Calculated properties

Formula & Symmetry & Case & Functional & Remark & Atomic volume [Å3/atom] & expt. \\
\hline
Cu2S3Si & #44 & - & HISS+SOC & - & 17.7 & - \\
Ge2RhSiSr & #107 & - & LDA & - & 18.5 & - \\
As4Ga3In3Sb2 & #156 & - & r2SCAN & - & 27.7 & - \\
Sc2Se2Te & #71 & under biaxial strain of +1.5% in the (100) plane & r2SCAN & - & 27.8 & - \\
LiAgTe & F-43m & - & SCAN0 & - & 22.4 & - \\
AsGaSZn & #160 & under biaxial strain of +0.75% in the (0001) plane & PBEsol & - & 21.3 & - \\
lithium radium lead selenide Li2RaPbSe4 & #121 & - & r2SCAN & - & 29.0 & - \\
NbRh2Zn intermetallic & #123 & - & PBEsol & - & 14.3 & - \\
Al3Ni2 intermetallic & #71 & under biaxial strain of +1% in the (100) plane & HSE06 & doubtful: it relaxed to a cell whose proportions differ from the given one's by over 8% & 13.3 & - \\
HfMnAu4 intermetallic & #123 & at p = 4 GPa & PBEsol & - & 16.7 & - \\
LuCuGa & P63/mmc & - & PET-OMAD-S (machine-learned potential) & - & 17.5 & - \\
CrRu5 intermetallic & #65 & - & PBEsol & - & 13.1 & - \\
cadmium manganese telluride CdMnTe2 & #25 & - & r2SCAN & not the ground state & 33.7 & - \\
Al6AsP5 & #156 & at p = 0.5 GPa & r2SCAN & - & 20.7 & - \\
scandium vanadium boride ScVB4 & #191 & - & PBEsol & - & 8.6 & - \\
In3Al2PSb4 & R3m & +2% biaxial strain in the (0001) plane & optB88-vdW & - & 33.1 & - \\
scheelite-type ScVO4 & I41/a & +2% biaxial strain in the (110) plane & PBEsol & - & 10.4 & unstrained ScVO4 (I41/amd): volume = 11.72 Å³/atom (diffraction) \\
SrAg2Y intermetallic & #225 & - & LDA & - & 24.1 & - \\
Ta2ZrC3 & P4/nmm & - & HSE06 & - & 11.6 & - \\
lanthanum palladium silicide La2PdSi & #38 & - & r2SCAN & - & 26.3 & - \\
Pd5Au intermetallic & #123 & - & r2SCAN+rVV10 & - & 15.1 & - \\
zirconium nickel silicide Zr2NiSi2 & #71 & - & r2SCAN & - & 15.9 & - \\
GePbPt2Ti2 & #160 & - & PET-OMAD-S (machine-learned potential) & - & 18.8 & - \\
vanadium palladium gold sulfide V2PdAuS4 & #164 & - & r2SCAN+SOC & - & 16.3 & - \\
Hg5PbSe2Te4 & #8 & at p = 2 GPa & PET-OMat-S+D3(BJ) (machine-learned potential) & - & 32.7 & - \\
BiIn4PSb2 & #38 & - & HISS & - & 32.6 & - \\
lanthanum zinc silicide LaZnSi & #119 & - & PBEsol & - & 21.6 & - \\
BrHNa2O & #11 & - & r2SCAN & - & 16.6 & - \\
CaCo2O6 & P-31m & +0.75% uniaxial strain along [11-20] & HSE12s & doubtful: the run may have ended in a false, metastable or unconverged electronic or spin state & 11.5 & - \\
WNi4 intermetallic & #87 & uniaxially strained by +1.2% along [110] & HSE06 & - & 11.3 & unstrained WNi4 (I4/m): volume = 11.67 Å³/atom (diffraction) \\
sodium indium bromide Na2In3Br5 & #12 & - & r2SCAN & - & 32.1 & - \\
InAl2PAs2 & P3m1 & - & TM & - & 23.4 & - \\